Simulation summary

- Al2InGaO6 in R3, rhombohedral: PBEsol electron band mass 0.29 m0
- SnSb2S2Te2, 2D sheet, +2% biaxial strain in its plane: revPBE (remark: doubtful) ionization potential 5.1 eV
- γ-trisilicon tetranitride, at 16 GPa: PBE+D4 (remark: doubtful) reciprocal of the direction-averaged inverse hole effective mass 0.772 m0
- In2GeSiO7 in Cm, monoclinic, +0.75% biaxial strain in the (100) plane: PBE lattice parameter along the a axis 6.673 Å, lattice parameter b 8.925 Å, c 4.925 Å, mass per unit volume 5.136 g cm⁻³, average nearest-neighbor distance 1.778 Å, shortest center-to-vertex distance in the In coordination polyhedron 2.121 Å
- Pb2Si3Ge5 in R3m: PET-MAD-S 1.6 (machine-learned potential) elastic constant C44 24.85 GPa
- Au3Fe in C2/m, monoclinic: PBE ΔH_f 0.1 eV per atom
- PdAu in R-3m: PBE near-Fermi-level density of states (DOS, window half-width ≈ 0.2 eV) 0.636 states/eV per atom, mean carrier speed at the Fermi energy 5.228 10⁵ m/s
- NaScN2I2 in P4/mbm, tetragonal: optB88-vdW volume 29 Å^3/atom
- Fe2PtNi9 in Cmmm, orthorhombic: PET-OMat-S (machine-learned potential) volume 11 Å^3/atom
- rock-salt lanthanum monophosphide, -1.2% biaxial strain in the (001) plane: RPBE volume 28 Å^3/atom [lab value: unstrained LaP (Fm-3m): volume 27.34 Å³/atom (diffraction)]
- SiCu3 in Pm-3m, on the lattice of PtCu3: LDA (remark: doubtful) mean carrier speed at the Fermi energy 9.970 10⁵ m/s
- CdCaH2F2 in Cmmm, orthorhombic: PBE+D3(BJ) mass per unit volume 3.804 g cm⁻³, average nearest-neighbor distance 1.971 Å, lattice parameter along the a axis 5.680 Å, lattice parameter b 7.134 Å, c 4.148 Å, ⟨d_NN⟩ (Ca site, 6-fold coordination) 2.287 Å
- NiAl7 in I4/mmm, tetragonal, +3.6% biaxial strain in the (001) plane: PBEsol volume 16 Å^3/atom
- NiPtAl3 in P3m1: SevenNet-l3i5 (machine-learned potential) elastic constant C44 42.91 GPa
- PdIr in P-3m1, trigonal: MACE-MPA-0 (machine-learned potential) ΔH_f 0.1 eV per atom
- SnGeC14 in P-4m2, +0.5% biaxial strain in the (001) plane: r2SCAN computed minimum direct band gap 1.980 eV
- FeMnSSe in R3m, rhombohedral, +1.2% biaxial strain in the (10-10) plane: PBEsol lattice parameter along the a axis 3.464 Å, c 16.62 Å, mass per unit volume 6.326 g cm⁻³, average nearest-neighbor distance 2.337 Å, shortest center-to-vertex distance in the Mn coordination polyhedron 2.401 Å, maximum first-shell bond length around manganese 2.611 Å
- Ni2AuPb in Fm-3m, cubic: BLYP near-Fermi-level density of states (DOS, window half-width ≈ 0.2 eV) 0.866 states/eV per atom, mean carrier speed at the Fermi energy 4.159 10⁵ m/s
- indium(II) telluride (InTe) in P63/mmc, hexagonal, -2.4% biaxial strain in the (0001) plane: PBE+D3(BJ) volume 34 Å^3/atom [lab value: unstrained InTe (Fm-3m): volume 29.22 Å³/atom (diffraction)]
- TaNbN in Cm, monoclinic, -1.6% biaxial strain in the (001) plane: LDA near-Fermi-level density of states (DOS, window half-width ≈ 0.2 eV) 0.361 states/eV per atom
- Nb2C in P-3m1, +1.5% uniaxial strain along [11-20]: PET-OMAD-S (machine-learned potential) volume 14 Å^3/atom
- ScGa2AlN4 in P-42m: PBE reciprocal of the direction-averaged inverse hole effective mass 1.691 m0
- Ga2AlN3 in P3m1, trigonal: PBE computed minimum direct band gap 2.569 eV [lab value: Ga2AlN3 (alloy, P63mc): band gap 4.09 eV (film, photoluminescence peak)]
- InB2AlN4 in P3m1, trigonal: PET-OMAD-S (machine-learned potential) polycrystalline shear modulus in the Voigt-Reuss-Hill approximation 88.11 GPa, Young's modulus (Voigt–Reuss–Hill average) 232.8 GPa, elastic constant C11 288.6 GPa, elastic constant C12 188.8 GPa, elastic constant C13 106.4 GPa, elastic constant C33 615.4 GPa